[rVV10] ordered W₀.₅Mo₀.₅Se₂ [No. 12], atomically thin sheet, 3 layers: computed minimum direct band gap = 1.194 eV [lab value: bulk W0.5Mo0.5Se2 (alloy, P63/mmc): smallest direct gap = 1.6 eV (80 K, reflectance)]
[DFT-PBEsol] Si₂CGe [No. 31], (100)-oriented surface, 8.5 Å film: computed minimum direct band gap = 0.721 eV
[DFT (LDA)] Ge₃C [No. 156], (11-20)-oriented surface, 7.2 Å film: computed minimum direct band gap = 0.522 eV
[DFT-HSE06] CdO (cadmium(II) oxide) [No. 216], (110)-oriented surface, 7.3 Å film: computed minimum direct band gap = 1.751 eV [lab value: CdO (Fm-3m): smallest direct gap = 2.29 eV (polycrystal, Burstein-shifted, degenerate n-type, 0.9-1.6e20 electrons per cm3, photocurrent quantum-yield spectra)]
[DFT-HSE06] Ga₂AlP₂Sb [No. 156]: computed minimum direct band gap = 0.478 eV
[DFT-r2SCAN] zinc blende scandium mononitride, (110)-oriented surface, 5.1 Å film: computed minimum direct band gap = 1.839 eV [lab value: bulk ScN (rock-salt, Fm-3m): smallest direct gap = 2.1 eV]
[DFT-PBEsol] TlCl [Fm-3m], (001) surface, 6.5 Å film: computed minimum direct band gap = 3.281 eV [lab value: bulk TlCl (CsCl structure, Pm-3m): smallest direct gap = 3.41 eV (4.2 K, X6+ to X6-)]
[DFT-r2SCAN] ordered Cd₀.₂₅Zn₀.₇₅O [No. 156]: computed minimum direct band gap = 0.568 eV [lab value: Cd0.25Zn0.75O (alloy, P63mc): band gap = 2.46 eV (film, near-band-edge luminescence)]
[rev-vdW-DF2] GaSe [P-6m2], sheet, 4 layers: computed minimum direct band gap = 0.988 eV [lab value: bulk GaSe (ε, P-6m2): smallest direct gap = 2.03 eV (single crystal, optical absorption)]
[HSE06@PBE] ordered W₀.₅Mo₀.₅Te₂ [No. 12]: computed minimum direct band gap = 1.338 eV
[HSE06@PBE] K2Au2GeSe4 [Fddd]: computed minimum direct band gap = 1.978 eV
[r2SCAN+rVV10] ordered Mg₀.₅Zn₀.₅O [No. 156]: computed minimum direct band gap = 2.245 eV [lab value: Mg0.5Zn0.5O (alloy, P63mc): band gap = 4.5 eV (film)]
[RPBE+D3] Sb₂SeTe₂ [No. 8]: computed minimum direct band gap = 0.230 eV [lab value: Sb2SeTe2 (alloy, R-3m): band gap = 0.24 eV (300 K, infrared transmission)]
[DFT-HSE06] BN (boron nitride) [No. 187], atomically thin sheet, 1 layer: computed minimum direct band gap = 6.083 eV [lab value: BN (hexagonal (layered), P63/mmc): smallest direct gap = 6.42 eV (film, 300 K, photocurrent excitation spectroscopy)]
[DFT-PBE] BaAg₂S₂ [No. 164]: computed minimum direct band gap = 0.851 eV
[HSE06@PBE] cristobalite-type germania [No. 92], (001)-oriented surface, 12.6 Å film: computed minimum direct band gap = 4.062 eV [lab value: bulk GeO2 (rutile, P42/mnm): band gap = 4.68 eV]
[r2SCAN+D4] MgCdHg3S5 [Imm2], (100) surface, 8.3 Å film: computed minimum direct band gap = 1.437 eV
[DFT-r2SCAN] Na3As-type sodium antimonide, (10-10)-oriented surface, 4.6 Å film: computed minimum direct band gap = 0.562 eV [lab value: bulk Na3Sb (α, P63/mmc): band gap = 1.1 eV]
[DFT-HSE06] ordered Ga₀.₅Al₀.₅As₀.₅Sb₀.₅ [No. 156]: computed minimum direct band gap = 1.090 eV
[HSE06@PBE] anatase-type zirconium dioxide [No. 141], (110)-oriented surface, 7.1 Å film: computed minimum direct band gap = 5.248 eV [lab value: bulk ZrO2 (monoclinic, P21/c): smallest direct gap = 5.3 eV (electron energy loss spectroscopy)]
[DFT-HSE06] orthorhombic iron(II) disulfide, (010)-oriented surface, 13.5 Å film (remark: doubtful): computed minimum direct band gap = 1.794 eV
[DFT-PBEsol] Ca₄Bi₂O [No. 139], (100)-oriented surface, 9.4 Å film: computed minimum direct band gap = 0.247 eV
[DFT-PBE] Si₂GeN₄ [No. 11], (010)-oriented surface, 4.4 Å film: computed minimum direct band gap = 0.815 eV
[PBE0@PBE] ordered Mg₀.₂Zn₀.₈S [No. 82], (100)-oriented surface, 17.1 Å film: computed minimum direct band gap = 3.482 eV